Computed values

* Ca2Ge4AsP3 [Pm]: r2SCAN+rVV10 lattice parameter a 6.646 Å, unit cell dimension b 3.848 Å, cell parameter along the c axis 8.447 Å, calculated density 4.289 g/cm³, nearest-neighbor distance averaged over all atoms 2.580 Å, conventional unit-cell parameter β 105.1 °
* cubic Al2NiRu [Fm-3m]: r2SCAN lattice parameter a 5.846 Å, calculated density 7.106 g/cm³, nearest-neighbor distance averaged over all atoms 2.531 Å
* orthorhombic Cu2NiIr [Pmm2]: r2SCAN lattice parameter a 2.579 Å, unit cell dimension b 3.613 Å, cell parameter along the c axis 5.172 Å, calculated density 13.02 g/cm³, nearest-neighbor distance averaged over all atoms 2.532 Å
* tetragonal BiAgOSe [P4/nmm], -1.5% biaxial strain parallel to (110): HSE06 lattice parameter a 3.984 Å, cell parameter along the c axis 9.369 Å, calculated density 9.198 g/cm³, nearest-neighbor distance averaged over all atoms 2.543 Å, minimum first-shell distance around Bi 2.332 Å, d_max from Bi to its first coordination shell 2.332 Å
* CoNiGe2Si2 [R-3m]: r2SCAN lattice parameter a 3.866 Å, cell parameter along the c axis 19.11 Å, calculated density 6.425 g/cm³, nearest-neighbor distance averaged over all atoms 2.341 Å
* monoclinic Mg2BrI3 [Pm], +3% uniaxial deformation along [010]: HSE06+D3 lattice parameter a 6.926 Å, unit cell dimension b 4.207 Å, cell parameter along the c axis 6.988 Å, calculated density 4.153 g/cm³, nearest-neighbor distance averaged over all atoms 2.791 Å, minimum first-shell distance around Mg 2.676 Å
* PdNi2Ga [P4/mmm], +0.8% biaxial strain in the (110) plane: r2SCAN lattice parameter a 3.653 Å, cell parameter along the c axis 3.740 Å, calculated density 9.768 g/cm³, nearest-neighbor distance averaged over all atoms 2.565 Å, minimum first-shell distance around Ga 2.565 Å, d_max from Ga to its first coordination shell 2.614 Å
* monoclinic SnSr2F8 [C2/m]: HSE06 lattice parameter a 10.19 Å, unit cell dimension b 7.713 Å, cell parameter along the c axis 4.747 Å, calculated density 4.199 g/cm³, nearest-neighbor distance averaged over all atoms 2.123 Å, conventional unit-cell parameter β 109.1 °
* monoclinic CaOBr [C2/m]: HSE06+D3 lattice parameter a 6.342 Å, unit cell dimension b 4.437 Å, cell parameter along the c axis 9.470 Å, calculated density 3.417 g/cm³, nearest-neighbor distance averaged over all atoms 2.245 Å, conventional unit-cell parameter β 97.31 °
* BaZnO2 [Cmcm], +1% biaxial strain in the (010) plane: r2SCAN lattice parameter a 3.513 Å, unit cell dimension b 11.90 Å, cell parameter along the c axis 6.005 Å, calculated density 6.212 g/cm³, nearest-neighbor distance averaged over all atoms 2.179 Å, minimum first-shell distance around Zn 1.971 Å
* yavapaiite-type BaGeP2O8: PBEsol lattice parameter a 7.976 Å, unit cell dimension b 5.099 Å, cell parameter along the c axis 7.692 Å, calculated density 4.261 g/cm³, nearest-neighbor distance averaged over all atoms 1.667 Å, conventional unit-cell parameter β 94.92 °
* SrAg2Te2 [I4/mmm]: r2SCAN lattice parameter a 4.280 Å, cell parameter along the c axis 15.23 Å, calculated density 6.651 g/cm³, nearest-neighbor distance averaged over all atoms 3.039 Å
* La2PdZnAs2O2 [P-4m2]: r2SCAN lattice parameter a 4.106 Å, cell parameter along the c axis 8.921 Å, calculated density 6.972 g/cm³, nearest-neighbor distance averaged over all atoms 2.461 Å, minimum first-shell distance around As 2.538 Å, d_max from As to its first coordination shell 2.538 Å
* tetragonal Mn2ScSi2 [I4/mmm]: PBEsol lattice parameter a 3.727 Å, cell parameter along the c axis 10.16 Å, calculated density 4.964 g/cm³, nearest-neighbor distance averaged over all atoms 2.426 Å
* monoclinic TlAuBr4 [C2/m]: r2SCAN+rVV10 lattice parameter a 7.726 Å, unit cell dimension b 12.86 Å, cell parameter along the c axis 4.157 Å, calculated density 6.158 g/cm³, nearest-neighbor distance averaged over all atoms 2.606 Å, avg. NN distance (Br) 2.451 Å
* NaBeAs [P4/nmm]: r2SCAN lattice parameter a 3.889 Å, cell parameter along the c axis 6.825 Å, calculated density 3.439 g/cm³, nearest-neighbor distance averaged over all atoms 2.553 Å; vs experimental value: NaBeAs (Ni2In type, P63/mmc): density 3.16 g/cm³ (directly measured density)
* tetragonal Pt2Si: r2SCAN lattice parameter a 3.942 Å, cell parameter along the c axis 5.961 Å, calculated density 14.99 g/cm³, nearest-neighbor distance averaged over all atoms 2.471 Å, mean Pt–neighbor distance (10 nearest neighbors) 2.700 Å; vs experimental value: a = 3.933, c = 5.91 Å (α, ZrH2 type, at 34 at.% Si), density 16.268 g/cm³ (X-ray)
* B1 TiC: r2SCAN lattice parameter a 4.328 Å, calculated density 4.907 g/cm³, nearest-neighbor distance averaged over all atoms 2.164 Å, minimum first-shell distance around C 2.164 Å, d_max from C to its first coordination shell 2.164 Å; vs experimental value: a = 4.328 Å (rock-salt (B1), diffraction database reference), density 4.92 g/cm³ (298 K)
* tetragonal GaInB2N4 [I-42m]: r2SCAN lattice parameter a 4.088 Å, cell parameter along the c axis 8.834 Å, calculated density 5.899 g/cm³, nearest-neighbor distance averaged over all atoms 1.750 Å, minimum first-shell distance around B 1.666 Å, d_max from B to its first coordination shell 1.666 Å
* tetragonal GaAgSiSe4 [I-4]: r2SCAN lattice parameter a 5.810 Å, cell parameter along the c axis 10.29 Å, calculated density 4.984 g/cm³, nearest-neighbor distance averaged over all atoms 2.363 Å; vs experimental value: GaAgSiSe4 (orthorhombic): density 5.003 g/cm³ (180 K, calculated from X-ray cell)
* orthorhombic OsB2, +2% biaxial strain parallel to (001): r2SCAN lattice parameter a 2.932 Å, unit cell dimension b 4.777 Å, cell parameter along the c axis 4.044 Å, calculated density 12.42 g/cm³, nearest-neighbor distance averaged over all atoms 1.971 Å, minimum first-shell distance around Os 2.165 Å; vs experimental value: OsB2 (Pmmn): a = 4.684, b = 2.871, c = 4.075 Å (on the paper's own axes); unstrained OsB2 (orthorhombic, Pmmn): density 12.83 g/cm³ (theoretical density from lattice)
* tetragonal Cd5SeTe4 [I-4m2]: r2SCAN lattice parameter a 4.586 Å, cell parameter along the c axis 32.23 Å, calculated density 5.641 g/cm³, nearest-neighbor distance averaged over all atoms 2.790 Å
* Zr2SnS2Se4 [P3m1], -1.2% uniaxial strain along [11-20]: r2SCAN+D3(BJ) lattice parameter a 3.750 Å, cell parameter along the c axis 18.29 Å, calculated density 5.115 g/cm³, nearest-neighbor distance averaged over all atoms 2.632 Å, minimum first-shell distance around S 2.559 Å, d_max from S to its first coordination shell 2.610 Å
* orthorhombic ScZrLa2Ge2 [Immm]: r2SCAN lattice parameter a 4.346 Å, unit cell dimension b 4.363 Å, cell parameter along the c axis 16.30 Å, calculated density 6.008 g/cm³, nearest-neighbor distance averaged over all atoms 3.013 Å, minimum first-shell distance around Ge 2.907 Å
* brannerite-type V2MnO6 [C2/m]: r2SCAN lattice parameter a 9.310 Å, unit cell dimension b 3.491 Å, cell parameter along the c axis 6.691 Å, calculated density 4.182 g/cm³, nearest-neighbor distance averaged over all atoms 1.754 Å, conventional unit-cell parameter β 112.6 °; vs experimental value: a = 9.301, b = 3.532, c = 6.752 Å (powder XRD, on the paper's own axes)
* greenockite (CdS), +2% uniaxial deformation along [0001]: r2SCAN lattice parameter a 4.137 Å, cell parameter along the c axis 6.901 Å, calculated density 4.690 g/cm³, nearest-neighbor distance averaged over all atoms 2.549 Å, minimum first-shell distance around S 2.549 Å, d_max from S to its first coordination shell 2.561 Å; vs experimental value: unstrained CdS (hexagonal, P63mc): density 4.82 g/cm³ (298 K); unstrained CdS (wurtzite, P63mc): a = 4.14, c = 6.71 Å (300 K)
* tetragonal AlZn3Ni4 [I4/mmm], under 7.5 GPa pressure: r2SCAN lattice parameter a 3.741 Å, cell parameter along the c axis 12.75 Å, calculated density 8.521 g/cm³, nearest-neighbor distance averaged over all atoms 2.452 Å, minimum first-shell distance around Al 2.448 Å, d_max from Al to its first coordination shell 2.645 Å
* orthorhombic AgNaS [Cmme]: PBEsol lattice parameter a 6.536 Å, unit cell dimension b 7.450 Å, cell parameter along the c axis 5.796 Å, calculated density 3.835 g/cm³, nearest-neighbor distance averaged over all atoms 2.480 Å
* monoclinic Cu4Ca2Te3Se [Cm], under 6 GPa pressure: HSE06 lattice parameter a 15.76 Å, unit cell dimension b 4.201 Å, cell parameter along the c axis 7.268 Å, calculated density 6.252 g/cm³, nearest-neighbor distance averaged over all atoms 2.587 Å, minimum first-shell distance around Cu 2.447 Å
* tetragonal InPd2Pt [P4/mmm]: r2SCAN lattice parameter a 4.034 Å, cell parameter along the c axis 3.943 Å, calculated density 13.53 g/cm³, nearest-neighbor distance averaged over all atoms 2.820 Å
* orthorhombic Cd4STe3 [Amm2]: r2SCAN lattice parameter a 4.518 Å, unit cell dimension b 9.049 Å, cell parameter along the c axis 12.75 Å, calculated density 5.506 g/cm³, nearest-neighbor distance averaged over all atoms 2.696 Å
* rhombohedral AlIn4P4Sb [R3m]: r2SCAN lattice parameter a 4.199 Å, cell parameter along the c axis 51.78 Å, calculated density 4.612 g/cm³, nearest-neighbor distance averaged over all atoms 2.530 Å